DFT results

## cubic AlN (space group F-43m)
RPBE results
atomic volume: 10.9 Å^3/atom
expt.: AlN (P63mc): volume = 10.43 Å³/atom (diffraction)

## CdCr₂Se₄ spinel
r²SCAN+D3 results
remark: D3 may have made this false
local spin moment on Cr: 2.93 μ_B

## cubic perovskite KTaO₃
rev-vdW-DF2 results
lattice parameter a: 4.004 Å
expt.: a = 3.989 Å (single crystal)

## La₂O₂(SO₄) (space group C2/c)
optB86b-vdW results
longitudinal velocity of sound: 5.52 km/s
vT: 2.77 km/s
characteristic Debye temperature Θ: 385 K
expt.: Debye temperature = 360 K (powder, calorimetric, common value for Y, La and Eu compounds, +/-50 K, heat-pulse calorimetry)

## Ni₃TeO₆ (space group R3), r2SCAN+U relaxed structure
mTASK results
computed direct band gap: 2.45 eV
expt.: band gap = 2.6 eV (single crystal, optical transmittance)

## Ni₃B (space group Pnma)
PBE0 results
atomic volume: 9.1 Å^3/atom
expt.: volume = 9.48 Å³/atom (293 K, diffraction)

## Eu (space group Im-3m)
HSEsol results
local spin moment on Eu: 7.25 μ_B
expt.: Eu (phase not stated): ordered moment = 5.9 μB (for Eu, 4.2 K, neutron diffraction)

## C54 TiSi₂
r²SCAN+rVV10 results
second-order elastic constant C33: 435 GPa
second-order elastic constant C44: 79.3 GPa
second-order elastic constant C66: 125 GPa

## cubic Laves phase ScIr₂
DFT-r2SCAN results
formation energy from the elements: -0.82 eV/atom
expt.: formation enthalpy = -199 kJ/mol (by direct synthesis calorimetry)

## ilmenite NiTiO₃
DFT (LDA) results
atomic volume: 9.4 Å^3/atom
expt.: volume = 10.08 Å³/atom (diffraction)

## Ir₂S₃ (space group Pbcn)
BEEF-vdW results
formation energy from the elements: -0.33 eV/atom
expt.: formation enthalpy = -56 kcal/mol (298 K)

## CaZn2 (space group Imma)
AM05 results
lattice parameter a: 4.512 Å
lattice constant b: 7.262 Å
unit-cell parameter c: 7.407 Å
expt.: a = 4.591, b = 7.337, c = 7.667 Å (on the paper's own axes)

## C14 YOs₂ (space group P6₃/mmc)
DFT-PBE results
atomic volume: 18.1 Å^3/atom

## ThOSe (space group P4/nmm)
BLYP results
formation energy from the elements: -2.98 eV/atom

## spessartine garnet Mn₃Al₂Si₃O₁₂
rVV10 results
remark: in its own antiferromagnetic order
net magnetization: 0.00 μB per atom

## rhombohedral BiI₃
r²SCAN+rVV10, corrected for spin-orbit coupling results
formation energy from the elements: -0.43 eV/atom
expt.: formation enthalpy = -150.6 kJ/mol (trigonal, D0_5 type, 298.15 K)

## ilmenite CoTiO₃
BEEF-vdW results
atomic volume: 10.6 Å^3/atom
expt.: volume = 10.27 Å³/atom (diffraction)

## rock-salt SnTe
r²SCAN0 results
computed band-gap energy: 0.80 eV
expt.: band gap = 0.3 eV (0 K)

## chalcopyrite CdSnP2 (space group I-42d)
OFR2 results
lattice parameter a: 5.904 Å
unit-cell parameter c: 11.562 Å
expt.: a = 5.9, c = 11.52 Å

## zinc-blende GaSb (space group F-43m)
B3LYP results
atomic volume: 30.4 Å^3/atom

## KCu4AsS4 (space group P21)
LAK results
atomic volume: 20.6 Å^3/atom
expt.: volume = 19.65 Å³/atom (293 K, diffraction)

## Ba₂YInTe₅ (space group Cmc2₁)
vdW-DF3-opt2 results
formation energy from the elements: -1.34 eV/atom

## PrScO₃ (space group Pnma)
DFT-r2SCAN results
lattice parameter a: 5.812 Å
lattice constant b: 8.054 Å
unit-cell parameter c: 5.618 Å
expt.: a = 5.78, b = 8.024, c = 5.607 Å (orthorhombic perovskite, Pnma setting, powder X-ray diffraction, on the paper's own axes)

## Y2Mo4O15 (space group P21/c)
LAK results
atomic volume: 16.1 Å^3/atom
expt.: volume = 15.79 Å³/atom (293 K, diffraction)

## YAg2 (space group I4/mmm)
HSEsol results
formation energy from the elements: -0.35 eV/atom
expt.: formation enthalpy = -79.8 kJ/mol (high-temperature direct synthesis calorimetry)

## Y3Fe5O12 (space group Ia-3d), on the r2SCAN+U structure
DFT-HSE06 results
remark: on the structure from r²SCAN+U, of the electrons alone, at long wavelengths
refractive index: 2.14
birefringence magnitude: 0.000
expt.: refractive index = 2.22 (single crystal, at 1153 nm)

## half-Heusler HfNiSn
optB86b-vdW results
lattice parameter a: 6.069 Å
expt.: a = 6.083 Å (quoted from Jeitschko)

## rhombohedral Sb₂Te₃ (space group R-3m)
DFT (LDA) results
bulk elastic modulus: 44 GPa
expt.: bulk modulus = 40 GPa (equation of state with B' = 4.0)

## Na2W2O7 (space group Cmce)
DFT-PBEsol results
lattice parameter a: 7.224 Å
lattice constant b: 11.919 Å
unit-cell parameter c: 14.794 Å
expt.: a = 7.216, b = 11.899, c = 14.716 Å (diffraction, on the paper's own axes)

## YCo3B2 (space group P6/mmm)
DFT-r2SCAN results
unit-cell parameter c: 2.943 Å
expt.: a = 5.02, c = 3.027 Å (polycrystal, X-ray diffraction)

## Sr₂ZnSn₂OS₆ (space group P-42₁m)
MS2 results
lattice parameter a: 9.698 Å
unit-cell parameter c: 6.373 Å
expt.: a = 9.664, c = 6.33 Å (tetragonal)

## rock-salt HfC (space group Fm-3m)
r²SCAN+D3 results
atomic volume: 12.4 Å^3/atom